Computed values

## manganese distannide (space group I4/mcm)
r2SCAN results
ρ: 7.65 g/cm^3
formation energy with respect to competing phases: 48 meV atom⁻¹
E_coh: 3.21 eV per atom
DOS at the Fermi level: 0.36 per eV per atom

## Li2Cu2Mg2PH4Cl9 (space group P1), pH: 7
a Pourbaix diagram (r2SCAN, with tabulated energies of ions and oxides) results
Pourbaix decomposition energy at pH 7 and 1.23 V: 1.21 eV per atom
dissolved plus gaseous atom fraction on an O- and H-free basis (pH = 7, E = 1.23 V): 88 %
volume of O-bearing solid corrosion products normalized to the volume of material consumed (pH 7, 1.23 V): 0.1

## Ca4NiCo3Si8O24 (space group P1)
r2SCAN+U results
shear modulus G: 65 GPa
Young's modulus E: 166 GPa

## Zr8C7O2 (space group P-3m1)
r2SCAN results
volume per atom: 12.8 Å^3/atom